At the SevenNet-0 (machine-learned potential) level, Fe₅Co₄Si₃ (#44) shows an energy of formation of -0.4 eV per atom. According to PET-MAD-S 1.6 (machine-learned potential), the (010) surface plane of VHf₃NbC₅ (#44) (6.7 Å slab) has a surface energy of 1.8 J/m². According to DFT (PBEsol), Y₅PdIn₄ (#123) has a volume of 25 Å³ per atom. At the DFT (PBEsol) level, La₃CuO₆ (#10) shows a transverse speed of sound in a polycrystal of 2.874 km/s and an elastic Debye temperature of 392.9 K. According to DFT (PBEsol), the (010) surface plane of Sc₇Co₂Se₂ (#44) (6.9 Å slab) has a work function of 4.0 eV. At the rev-vdW-DF2 level, substitutional tellurium on the selenium site in 1T-SnSe₂ (substitution level 1/18) shows a substitution energy of 0.5 eV. At the hybrid DFT (HSE06) level, CsHSe (#11) shows an energy of formation of -0.8 eV per atom. When CsHSe (Pm-3m) is measured, the formation enthalpy is -36.7 kcal/mol (298 K). At the vdW-DF2 level, TbPtP (P-6m2) (remark: doubtful: it includes the strain energy of another functional's geometry) shows an energy of formation of -1.1 eV per atom. At the hybrid DFT (HSE06) level, substitutional zirconium on the gallium site in InGaZnO₄ (#160) (substitution level 1/4) shows a theoretical widest gap near the Fermi level of 2.729 eV and a theoretical gap between filled and empty levels of 0.000 eV. Experiment gives undoped InGaZnO4 (R-3m) a band gap of 3.27 eV (powder, optical gap). At the rev-vdW-DF2 level, In₃SeF₇ (#156) shows a volume of 21 Å³ per atom. According to LAK, Ni₆Ga₂N (#225) has a density of states within about 0.4 eV of the Fermi level of 0.576 states/eV per atom. According to HSE12, a (0001) thin film of Pt₂Cu (around 13 angstroms thick, outermost platinum swapped out for gold) has a theoretical band gap of 0.0 eV. According to PET-OMAD-S (machine-learned potential), a neutral Pd interstitial in LuPd2Si2 (I4/mmm) (25-atom cell, from the pure elements) has a defect formation energy of 1.1 eV. According to DFT (r2SCAN), the (10-10) surface of La4AgZn2Al (R-3m) (6.1 Å film) has a density of states within about 0.2 eV of the Fermi level of 0.882 states/eV per atom. At the DFT (r2SCAN) level, substitutional tin on the copper site in stannite Cu₂ZnGeTe₄ (substitution level 1/8) (remark: doubtful) shows a substitution energy of 1.7 eV. According to hybrid DFT (HSE06), the (110) surface of SrY2Ni4Ga2 (C2/m) (7.6 Å film) has a work function of 3.3 eV. At the hybrid DFT (HSE06) level, the (010) surface of BaBi2O6 (Fddd) (6.1 Å film) shows a surface energy of 0.7 J/m². According to hybrid DFT (HSE06), Ba substituting for Rb in Cs3RbCu2As2 (Pm) (1 in 4) (remark: doubtful) has a net spin moment of the cell of 0.500 μB and a largest spin moment on one atom of 0.020 μB. At the hybrid DFT (HSE06) level, a (100) thin film of PdZrSb₂ (film thickness ~8 Å, plane indexed on the ordered lattice, Sn replacing the outermost Sb atoms) shows a work function of 4.3 eV. According to PET-OMAD-S (machine-learned potential), Y5AuTe4 (I4/m) has a bulk modulus of 61 GPa. According to DFT (PBEsol), Pd₈AuIn₂ (#12) (remark: without LO-TO splitting) has a top optical phonon of 205 cm⁻¹. At the DFT (r2SCAN) level, a neutral C interstitial in Mg14YSn (Amm2) (32-atom cell, from the pure elements) shows a defect formation energy of 0.2 eV. According to PBEsol+D3, a sheet of AsSeCl (C2/m) (2 layers) has an electron affinity of 4.6 eV. According to LDA+U, the (001) surface plane of LiCrGe₂O₆ (#15) (5.1 Å slab) (remark: doubtful: it includes the strain energy of another functional's geometry) has a surface energy of 1.6 J/m². At the DFT (r2SCAN) level, the neutral yttrium vacancy in YNi₄Sb₂ (#136) (cell size N_atoms = 28) shows a mean outward shift of the defect site's first shell of neighbours of -0.049 Å and a largest shift of a host atom of 0.333 Å. At the SOGGA level, a (100) thin film of Rb₂MgHF₃ (film thickness ca. 10 Å, Miller indices {100} referred to the underlying tetragonal lattice) shows a theoretical smallest direct gap of 3.722 eV. At the hybrid DFT (HSE06) level, Li4MgZnCd2As4 (I-42m) shows a theoretical band gap of 1.3 eV. According to HSE03+SOC, the (010) surface plane of Cs₂Li₃I₅ (#12) (7.0 Å slab) has an ionization potential of 5.7 eV. According to DFT (PBEsol), substitutional cadmium on the indium site in Cu₂In (#227) (substitution level 1/8) (remark: doubtful) has a substitution energy of 0.2 eV. According to HLE16, the (010) surface plane of CdHg₂S₃ (#9) (12.4 Å slab) has an electron affinity of 5.6 eV. At the hybrid DFT (HSE06) level, a neutral Nb vacancy (site 3 of 5) in Nb14WZn (P4/mmm) (32-atom cell, from the pure elements) (remark: doubtful: it includes the strain energy of another functional's geometry) shows a defect formation energy of 2.4 eV. According to TM, KAg₃Te₂ (#12) has a theoretical smallest direct gap of 0.419 eV.